| Crystal | Symmetry | Case | Theory | Remark | Result | expt. |
|---|---|---|---|---|---|---|
| Mn<sub>5</sub>B<sub>2</sub>Ga | I4/mcm | - | SCAN+rVV10 | - | calculated electronic band gap 0.00 eV | - |
| In<sub>4</sub>AlP<sub>4</sub>Sb | Cm | neutral indium vacancy defect (site 2 of 4), 30-atom cell | r2SCAN | - | average outward relaxation of the first-neighbor shell around the defect -0.168 Å; displacement d<sub>max</sub> of the most displaced host atom 0.323 Å | - |
| Sc<sub>4</sub>Au<sub>2</sub>AgGa | R-3m | neutral silver vacancy defect, 32-atom cell, from the pure elements | PET-MAD-S 1.6 (machine-learned potential) | - | E<sub>f</sub> 0.89 eV | - |
| MgCdZn<sub>2</sub>O<sub>4</sub> | I-4m2 | - | HSEsol | - | calculated electronic band gap 1.74 eV | - |
| CaPdBN | P4/nmm | (100) slab, 9.3 Å film | LDA | - | CBM depth below vacuum 3.43 eV | - |
| La5NO2S4 | C2/m | - | PBEsol | - | mean atomic volume 21.3 Å³/atom | - |
| Ag<sub>4</sub>Al<sub>3</sub>GaSe<sub>8</sub> | P1 | - | PET-OMAD-S (machine-learned potential) | - | bulk modulus B 57 GPa | - |
| LaAu<sub>2</sub>Zn<sub>2</sub> | I4/mmm | - | HSE06 | - | average DOS within approximately ±0.2 eV of the Fermi level 0.480 states/eV per atom | - |
| Mn<sub>3</sub>IrPt<sub>11</sub>Ga | P4mm | - | LDA | - | average DOS within approximately ±0.4 eV of the Fermi level 0.822 states/eV per atom; spin polarization near E<sub>F</sub> 34.43 %; maximum local spin moment 3.577 μ_B | - |
| CuNbO<sub>3</sub> | P-1 | (010) slab, 18.0 Å film | HISS | - | calculated E<sub>g</sub>^dir 2.762 eV | bulk CuNbO3 (C2/m): smallest direct gap 2.09 eV (powder, diffuse reflectance) |
| Ti3Ru4Zn | R-3m | - | PBEsol | - | bulk modulus B 228 GPa | - |
| KAuC<sub>2</sub> | P4/mmm | (110) slab, 12.0 Å film | PBEsol | - | calculated E<sub>g</sub>^dir 1.837 eV | - |
| CsPSSe<sub>2</sub> | Immm | chlorine incorporated on the selenium sublattice, 1 in 16 | r2SCAN | - | calculated largest gap near E<sub>F</sub> 0.961 eV; calculated energy of the lowest unoccupied state relative to the highest occupied state 0.000 eV | - |
| MgPbSSe | P-6m2 | neutral antisite lead on the selenium sublattice, 32-atom cell, from the pure elements | HSE06 | doubtful: it includes the strain energy of another functional's geometry | E<sub>f</sub> 3.58 eV | - |
| AsSb2P3 | Cm | - | r2SCAN-L | doubtful: it includes the strain energy of another functional's geometry | mixing energy relative to AsP<sub>5</sub> and AsSb<sub>5</sub> in the Cm structure 54.13 meV/atom | - |
| HfRhSi | - | thin (100)-oriented layer, about 13 Å thick, with Nb for the outermost Hf | HSE06 | - | magnetization M 0.06 Bohr magnetons per atom | - |